{"compound": "orthorhombic ruthenium diboride(100)", "system": "14.3 Å thin film", "experimental value": "bulk RuB2 (orthorhombic layered, puckered boron honeycomb, Pmmn): band gap 0 eV (metallic, no gap)", "method": "hybrid DFT (HSE06)", "calculated energy gap [eV]": 0.00}
{"compound": "AlB2-type VB2", "space_group": "P6/mmm", "system": "(10-11) surface, 11.7 Å film", "experimental value": "bulk VB2 (P6/mmm): band gap 0 eV (a metal, no gap)", "method": "hybrid DFT (HSE06)", "calculated energy gap [eV]": 0.00}
{"compound": "GdCo2B2", "space_group": "I4/mmm", "system": "(100) surface, 8.8 Å film", "method": "mBEEF", "remark": "doubtful", "magnetic moment [μB/atom]": 1.40}
{"compound": "orthorhombic AsCMo₃", "space_group": "Cmcm", "method": "HISS", "calculated energy gap [eV]": 0.00}
{"compound": "WC-type tantalum(III) nitride", "method": "DFT (PBEsol)", "DOS within ~0.2 eV of EF [states/eV per atom]": 0.034}
{"compound": "triclinic As₂GaIn₂P", "space_group": "P1", "system": "neutral Ga on the In site (site 2 of 3), 36-atom supercell, referenced to the pure elements", "method": "DFT (PBEsol)", "defect formation enthalpy ΔHf [eV]": -0.16}
{"compound": "CaPS3", "space_group": "R-3", "method": "HSE06+D3(BJ)", "calculated largest energy gap near the Fermi level [eV]": 3.763, "calculated gap between the highest occupied and lowest unoccupied levels [eV]": 3.763}
{"compound": "monoclinic BaMg₂O₁₄Si₄Sr₃", "space_group": "Cm", "method": "DFT (r2SCAN)", "mean atomic volume [A^3/atom]": 14.2}